Computed values

| formula | symmetry | experiment | functional | c33 [GPa] | c44 [GPa] | c66 [GPa] |
|---|---|---|---|---|---|---|
| BNaO8Si3 | P-1, No. 2 | - | r²SCAN | 119 | 60.1 | 39.5 |
| delafossite palladium cobaltate | - | - | r2SCAN0 | 696 | 66.8 | 114 |
| rocksalt lead selenide | Fm-3m, No. 225 | C44 = 15.9 GPa (300 K) | OFR2 | 141 | 17.9 | 17.9 |
| cubic perovskite potassium zinc fluoride | - | C44 = 38.1 GPa | r2SCAN0 | 152 | 39.1 | 39.1 |
| rocksalt rubidium chloride | - | C44 = 4.7 GPa (295 K) | HSE | 34.2 | 5.4 | 5.4 |
| EuIG (europium iron garnet) | - | C44 = 76.2 GPa (garnet, single crystal, 300 K) | r2SCANh | 271 | 74.1 | 74.1 |
| zirconium dodecaboride (ZrB12) | Fm-3m, No. 225 | C44 = 265 GPa (low-temperature measurement) | PBE+D3 | 450 | 264 | 264 |
| rocksalt ytterbium monoselenide | Fm-3m, No. 225 | - | OFR2 | 160 | 32.5 | 32.5 |
| B2 CoTi | Pm-3m, No. 221 | C44 = 68 GPa (rectangular parallelepiped resonance) | r²SCAN | 281 | 91.9 | 91.9 |
| cubic perovskite potassium magnesium fluoride | - | C44 = 50 GPa (298 K, ultrasonic pulse superposition) | r2SCAN0 | 156 | 52.7 | 52.7 |
| HgIn2Te4 | I-42m | C33 = 44.7 GPa (defect stannite, single crystal, 77 K or room temperature, ultrasonic pulse superposition), C44 = 21.4 GPa (defect stannite, single crystal, 77 K, ultrasonic), C66 = 24.1 GPa (defect stannite, single crystal, ultrasonic pulse superposition) | B3LYP | 30.9 | 15.1 | 22.2 |
| C15 CaAl2 | Fd-3m | - | HSE06+D3 | 135 | 50.2 | 50.2 |
| B2 cesium bromide | - | C44 = 7.5 GPa (CsCl structure, single crystal, 298 K, adiabatic, ultrasonic) | rVV10 | 33.4 | 10.2 | 10.2 |
| thallium arsenic selenide (Tl3AsSe3) | R3m, No. 160 | C33 = 37.2 GPa (acoustic velocity), C44 = 8.15 GPa (acoustic velocity) | vdW-DF3-opt2 | 32.9 | 7.8 | 7.3 |
| cubic Laves phase Al2Gd | - | C44 = 64.61 GPa (4 K, measured elastic constants) | DFT-LDA | 180 | 64.9 | 64.9 |
| Sr | Fm-3m | C44 = 9.9 GPa (from measured phonon spectra) | r²SCAN | 14.5 | 7.4 | 7.4 |
| CRe2 | P6_3/mmc, No. 194 | - | DFT-LDA | 1022 | 278 | 271 |
| rocksalt cesium fluoride | Fm-3m, No. 225 | C44 = 7.03 GPa (NaCl structure) | SCAN | 54.7 | 7.4 | 7.4 |
| LiIn | Fd-3m | C44 = 26.66 GPa (single crystal, 293 K, ultrasonic) | vdW-DF3-opt2 | 37.0 | 26.8 | 26.8 |
| Bi4Si3O12 | I-43d | - | RPBE | 96.2 | 43.0 | 43.0 |
| rutile magnesium fluoride | P4_2/mnm, No. 136 | C33 = 201 GPa (single crystal), C44 = 56.7 GPa (sellaite, single crystal), C66 = 97.8 GPa (single crystal, 298 K, ultrasonic pulse) | PBE+D3 | 193 | 52.1 | 93.6 |
| brucite Mg(OH)2 | P-3m1 | C33 = 46.3 GPa (brucite, trigonal, single crystal, 300 K, Brillouin scattering), C44 = 21.7 GPa (brucite, trigonal, single crystal, 300 K, Brillouin scattering) | revPBE+D3 | 84.7 | 33.5 | 59.6 |
| post-perovskite calcium iridate | - | - | optB88-vdW | 339 | 64.7 | 74.8 |
| cubic perovskite potassium manganese fluoride | - | C44 = 27.27 GPa (perovskite, 293 K, sound velocity) | LAK | 130 | 25.6 | 25.6 |